First-principles data

## BaCaBiSbO6 (space group R3, #146)
G0W0+BSE results
electron–hole binding energy of the lowest direct excitonic state: 0.413 eV
lowest dipole-allowed exciton energy: 3.455 eV
real part of the complex refractive index at 589 nm with excitonic effects: 2.340

## BiSbSTe2 (space group Cm, #8)
r2SCAN+D3(BJ) results
lowest ω_opt(Γ) (< 0 if imaginary): -28.52 1/cm

## Ta6CuSn (space group Pm-3, #200)
GGA-PBEsol results
E_form: 0.08 eV per atom

## Ba4SrAu2S7O (space group Cm, #8)
GGA-PBEsol results
remark: doubtful: the gap is so narrow that the bands may be inverted
hole effective mass (harmonic mean over directions): 0.770 m_e

## ZnIn2SiN4 (space group I-42m, #121)
GGA-PBEsol results
atomic volume: 12.7 Å³ per atom

## Nb2Zn (space group P4/nmm)
r²SCAN results
mean density of states in a window of roughly ±0.2 eV centred on E_F: 0.871 states/eV per atom

## Zn3MoN4 (space group Pmn21, #31), -1% equibiaxial strain in (001)
GGA-PBEsol results
atomic volume: 11.8 Å³ per atom
measured: unstrained Zn3MoN4 (Pmn21): volume 12.33 Å³/atom (295 K, diffraction)

## WZr2S3Se3 (space group P3m1)
r2SCAN+rVV10 results
volumetric mass density: 5.759 g cm⁻³
average nearest-neighbor distance: 2.556 Å
a: 3.596 Å
lattice parameter c: 18.00 Å
average nearest-neighbor distance at the 6-coordinate W site: 2.530 Å